{"formula": "intermetallic CoIr", "sg": "R-3m", "xc": "LDA", "remark": "not the ground state", "theoretical band gap [eV]": 0.00}
{"formula": "Li2TaNbO6", "sg": "Fm-3m", "xc": "HSE06@PBE", "theoretical band gap [eV]": 3.84}
{"formula": "columbite titanium(IV) oxide", "xc": "WC", "theoretical band gap [eV]": 2.63, "experimental value": "TiO2 (Pbcn): band gap = 3.18 eV (powder, nanostructure, valence-loss EELS and UV-VIS diffuse reflectance)"}
{"formula": "ZrTiS4", "sg": "P-4m2", "xc": "PBE", "theoretical band gap [eV]": 0.23}
{"formula": "Mg3SeTe2", "sg": "Imm2", "case": "+3% uniaxial strain along [100]", "xc": "PBEsol+D3(BJ)", "theoretical band gap [eV]": 2.17}
{"formula": "Sn4PbSi3", "sg": "Pmm2", "case": "on the lattice of Sn4GeSi3", "xc": "PBE", "theoretical band gap [eV]": 0.00}
{"formula": "ordered Si0.5Ge0.5", "sg": "R3m", "case": "+0.8% biaxial strain in the (0001) plane", "xc": "r2SCAN+rVV10", "theoretical band gap [eV]": 0.58, "experimental value": "Si0.5Ge0.5 (alloy, amorphous): optical gap = 1.45 eV (film, hydrogenated a-Si,Ge:H, about 50 at.% Ge, glow discharge, Tauc plot)"}
{"formula": "ordered Ba0.5Sr0.5TiO3", "sg": "Amm2", "xc": "B3LYP", "theoretical band gap [eV]": 3.57, "experimental value": "Ba0.5Sr0.5TiO3 (alloy, Pm-3m): optical gap = 3.05 eV (film, spin-coated at 5500 rpm on Si, annealed at 850 C, Tauc plot from reflectance)"}
{"formula": "Li2NbAsO6", "sg": "R-3", "xc": "PBE", "theoretical band gap [eV]": 2.40}
{"formula": "silver(I) orthoborate", "sg": "R-3c", "case": "+1.5% biaxial strain in the (0001) plane", "xc": "PBE", "theoretical band gap [eV]": 0.89}
{"formula": "potassium hexafluorobismuthate(V)", "sg": "P4_2/mcm", "xc": "HSE06@PBE", "theoretical band gap [eV]": 5.22}
{"formula": "scandium bismuth aluminum oxide (Sc2BiAlO6)", "sg": "Cm", "xc": "PBEsol", "theoretical band gap [eV]": 1.79}
{"formula": "In4Ga2As3Sb3", "sg": "P3m1", "xc": "HSE06", "theoretical band gap [eV]": 0.00}
{"formula": "ordered Hf0.2Ti0.8N", "sg": "Immm", "case": "at 2 GPa", "xc": "optB88-vdW", "theoretical band gap [eV]": 0.00}
{"formula": "barium zinc oxysulfide", "sg": "Cmcm", "case": "-2% uniaxial strain along [100]", "xc": "HSE06", "theoretical band gap [eV]": 3.43, "experimental value": "unstrained BaZnOS (Cmcm): band gap = 3.9 eV (powder, diffuse reflectance)"}
{"formula": "GeSi2", "sg": "C2/m", "case": "-3% biaxial strain in the (001) plane", "xc": "GFN1-xTB (tight binding)", "remark": "doubtful: the gap is so narrow that the bands may be crossed or inverted", "theoretical band gap [eV]": 0.05}
{"formula": "niobium chromium nitride (NbCrN2)", "sg": "P4/mmm", "case": "+1.5% uniaxial strain along [100]", "xc": "HSE06", "theoretical band gap [eV]": 0.00}
{"formula": "SnPt2SSe5", "case": "ultrathin sheet, +1% uniaxial strain in its plane, at right angles to a shortest lattice vector", "xc": "PBE", "remark": "doubtful: the k-points may have missed a band edge, or a crossing of bands", "theoretical band gap [eV]": 0.99}
{"formula": "PdSe2", "sg": "Pa-3", "case": "-0.75% biaxial strain in the (110) plane", "xc": "r2SCAN", "theoretical band gap [eV]": 0.00, "experimental value": "unstrained PdSe2 (layered pentagonal, Pbca): band gap = 0.5 eV (optical transmission and reflection)"}
{"formula": "indium gold oxide (InAu3O2)", "sg": "Pmma", "xc": "HSE06+D3(BJ)", "theoretical band gap [eV]": 0.00}
{"formula": "ordered Sc2S1.5Se1.5", "case": "ultrathin sheet", "xc": "SCAN", "theoretical band gap [eV]": 1.87}
{"formula": "Li6NbAsO8", "sg": "P2", "case": "+2% uniaxial strain along [010]", "xc": "RPBE", "theoretical band gap [eV]": 3.24}
{"formula": "ordered Mg0.5Hg0.5Se", "sg": "R3m", "case": "+1.6% biaxial strain in the (0001) plane", "xc": "vdW-DF-C09", "theoretical band gap [eV]": 0.32}
{"formula": "Heusler Co2VSi", "case": "on the lattice of Co2FeSi", "xc": "PBE", "theoretical band gap [eV]": 0.00}
{"formula": "SnTi3N4Cl4", "sg": "Cmm2", "xc": "HSE03", "theoretical band gap [eV]": 2.09}
{"formula": "ordered In0.5Al0.5P0.5Sb0.5", "sg": "Pmm2", "case": "-2% uniaxial strain along [001]", "xc": "GW (G0W0 from LDA)", "theoretical band gap [eV]": 0.59}
{"formula": "LiNbSO", "sg": "Pmm2", "xc": "HSE06", "theoretical band gap [eV]": 0.00}
{"formula": "ordered MoS0.25Se1.75", "sg": "Pm", "xc": "PBE0", "theoretical band gap [eV]": 2.02}
{"formula": "manganese tungsten antimonide (MnWSb2)", "sg": "P-3m1", "case": "at 4.5 GPa", "xc": "LAK", "theoretical band gap [eV]": 0.00}
{"formula": "wurtzite magnesium telluride", "case": "-1.5% biaxial strain in the (10-10) plane", "xc": "HSE06@PBE", "theoretical band gap [eV]": 3.15, "experimental value": "unstrained MgTe (β, wurtzite, P63mc): band gap = 3.49 eV (direct)"}
{"formula": "ordered MgZr0.5Ti0.5S3", "sg": "R3", "case": "-1% uniaxial strain along [11-20]", "xc": "HSEsol", "theoretical band gap [eV]": 1.93}
{"formula": "ordered Sn0.5Si0.5O2", "sg": "P-6m2", "case": "on the lattice of GeSiO4", "xc": "LDA", "theoretical band gap [eV]": 4.14}